Simulation summary

Task: estimate the r2SCAN result for Ag$_3$SeO$_3$F$_3$ (R3).
Answer: near-Fermi-level density of states (DOS, window half-width ≈ 0.2 eV) 0.820 states/eV per atom

Task: estimate the HSE06+BSE result for BiMgRbCl$_6$ (P312) (pressurized to 4.5 GPa).
Answer: median energy of optical transitions 7.830 eV

Task: estimate the SG4 result for SnZnCu$_2$S$_3$Se (Cc) (under biaxial strain of +3% in the (001) plane).
Answer: average volume per atom 20.8 Å^3/atom

Q: What does PBEsol give for CdRb$_2$GeO$_4$ (I$\bar{4}$) (remark: doubtful)?
A: The harmonic average of the effective mass of holes over crystal directions is 3.773 m_e.

Task: estimate the B3LYP result for ordered Zn$_{0.5}$Hg$_{0.5}$S (P2$_1$/m).
Answer: calculated electronic band gap 2.06 eV

Task: estimate the rev-vdW-DF2 result for CuS$_2$TaO$_7$ (Cmcm).
Answer: E$_{form}$ -1.62 eV per atom

Task: estimate the LDA result for ZrFe2Ge (Fm-3m).
Answer: min. optical phonon freq. at Γ (imag. as negative) 213.6 cm-1

Task: estimate the HSE06+BSE result for HgScCsF$_6$ (P312).
Answer: binding energy of the lowest Q = 0 exciton 2.251 eV, energy of the lowest optically active exciton 3.149 eV and n$_{BSE}$(589 nm) 1.598

Task: estimate the r2SCAN result for AuAgPd6In4 (P3m1) (remark: doubtful: two programs disagree under PBEsol).
Answer: reflectivity R(λ = 589 nm) 61.65 %, refractive index at a wavelength of 589 nm 1.626 and refractive index at a wavelength of 193 nm 1.438

Task: estimate the HSE12 result for C$_{26}$H$_{12}$Se$_8$ (P$\bar{1}$).
Answer: calculated electronic band gap 2.37 eV

Q: What does r2SCAN give for Al$_4$HgCaGe$_2$ (R$\bar{3}$m)?
A: The E$_{form}$ is -0.23 eV per atom.

Task: estimate the MACE-MPA-0 (machine-learned potential) result for Sc$_5$LuSe$_4$P$_4$ (P$\bar{1}$).
Answer: E$_{form}$ -1.41 eV per atom

Task: estimate the SevenNet-l3i5 (machine-learned potential) result for UGeO$_4$ (I4$_1$/amd).
Answer: E$_{form}$ -2.41 eV per atom

Task: estimate the optB88-vdW result for AgNi$_4$Se$_8$ (F$\bar{4}$3m).
Answer: near-Fermi-level density of states (DOS, window half-width ≈ 0.4 eV) 0.575 states/eV per atom

Task: estimate the r²SCAN+D4 result for C$_2$As$_4$O$_4$Se$_3$ (C2/c).
Answer: E$_{form}$ -0.18 eV per atom

Q: What does PBEsol give for Cu$_6$TaTi$_2$ (P6/mmm) (pressurized to 4.5 GPa)?
A: The near-Fermi-level density of states (DOS, window half-width ≈ 0.2 eV) is 0.481 states/eV per atom.

Task: estimate the MACE-MPA-0 (machine-learned potential) result for Fe$_4$Au$_2$Pt (Cmmm).
Answer: min. optical phonon freq. at Γ (imag. as negative) 33.47 cm-1

Task: estimate the SevenNet-0 (machine-learned potential) result for Pb5SnSe6 (P-3m1).
Answer: average volume per atom 29.7 Å^3/atom

Q: What does r2SCAN give for MgCdZnSe2S (P1) (P1 order with 56% unlike pairs)?
A: The average volume per atom is 24.6 Å^3/atom.

Q: What does r²SCAN+rVV10 give for Ge3Cl2Br4 (P-3m1) (+3.6% biaxial strain in the (0001) plane)?
A: The harmonic average of the effective mass of holes over crystal directions is 1.378 m_e, the strain energy is 10.43 meV per atom and the average of the two in-plane principal stresses (tension taken as positive) is 1.648 GPa.

Q: What does LDA give for lithium thioantimonite (Li$_3$SbS$_3$) (R$\bar{3}$) (under biaxial strain of +1% in the (0001) plane)?
A: The calculated electronic band gap is 2.12 eV.

Task: estimate the LDA result for Ni$_2$AuCuCo (P4mm) (under biaxial strain of +0.8% in the (001) plane).
Answer: near-Fermi-level density of states (DOS, window half-width ≈ 0.2 eV) 1.015 states/eV per atom, spin polarization near the Fermi level -56.65 % and highest spin magnetic moment among all atomic sites 1.692 μ_B

Q: What does PBEsol give for Cu3Co4Ru (Cm) (on the lattice of Rh3Co4Ru)?
A: The near-Fermi-level density of states (DOS, window half-width ≈ 0.2 eV) is 1.033 states/eV per atom, the spin polarization near the Fermi level is -57.78 % and the highest spin magnetic moment among all atomic sites is 1.757 μ_B.

In the lab, unstrained CrNiNa2F7 (Imma) shows a volume of 12.37 Å³/atom (diffraction).
Q: What does r2SCAN give for CrNiNa$_2$F$_7$ (Imma) (under biaxial strain of -1.5% in the (001) plane)?
A: The average volume per atom is 12.0 Å^3/atom.